Simulation summary

foordite SnNb₂O₆ was studied in r²SCAN, where its electronic permittivity by r2SCAN equals 6.31.
Th₂PbC (P6₃/mmc) was studied in r2SCAN, with independent particles, where its film's extinction coefficient k at 193 nm equals 1.89, its film's refractive index n at 193 nm equals 1.39 and its thickness for an optical density of 3 at 193 nm equals 58 nm.
Within r²SCAN, YIr₂Ga₂(0 0 1) (P4/nmm) is found to have a surface energy of 1.67 J/m2.
Within r²SCAN, the (201) surface of SrPd4As2 (P42/mnm) is found to have a surface energy of 1.03 J/m2.
Within r²SCAN, ZrBe₁₃ (Fm3̄c) is found to have a highest zone-centre line's slope with pressure of 6.76 cm⁻¹ per GPa, a highest zone-centre line's Grüneisen parameter of 1.13, a highest Raman-active line's slope with pressure of 7.33 cm⁻¹ per GPa, a least Grüneisen parameter of a zone-centre line above 50 cm⁻¹ of 0.80, a bulk modulus under hydrostatic pressure of 127 GPa and a highest vibration at Γ, without the longitudinal shift of 757 cm⁻¹.
The (101) surface of NdNiSiN (P4/nmm) (no spin) was studied in GGA-PBEsol, where its work function equals 2.63 eV.
Within r²SCAN, YNi₃ZnAl (P2/m) is found to have a bulk modulus of 134 GPa.
AgInTeSe (I2₁2₁2₁) was studied in r2SCAN+rVV10, where its volume equals 30.4 Å³/atom.
ZnMn2O4 (I41/amd) was studied in r2SCAN, quasi-harmonic to first order, where its mean linear thermal expansion at 300 K by r2SCAN equals 7.4 10⁻⁶/K, its mean linear thermal expansion from 300 to 1000 K by r2SCAN equals 8.8 10⁻⁶/K, its mean Grüneisen parameter at 300 K by r2SCAN equals 1.12 and its thermal pressure coefficient at 300 K by r2SCAN equals 3.31 MPa/K.
In experiments on CoGa (Pm-3m), the volume is 11.92 Å³/atom (diffraction). CsCl-type CoGa was studied in r²SCAN, where its volume equals 11.7 Å³/atom.
Within r²SCAN, LaFe₂Al₈ (Pbam) is found to have a bulk modulus of 96 GPa.
Mg₂GeSiN₄ (Pc) was studied in r2SCAN+rVV10, where its energy of formation equals -1.10 eV/atom.
DyHCl₂(1 0 1) (P2₁/m) was studied in r2SCAN+rVV10 (remark: perhaps lowered by a distortion), where its surface energy equals 0.21 J/m2.
Within DD-r2SCANH with spin-orbit coupling, AgTeO3 (P21/m) is found to have an excess of the least direct gap over the band gap by DD-r2SCANH of 0.19 eV.
Within r2SCAN+rVV10, Hf₂(CN₂)N₂ (P3̄m1) is found to have a calculated band gap of 2.80 eV.
Hf₂ReAg (P4/mmm) was studied in r2SCAN+rVV10, where its bulk modulus equals 160 GPa.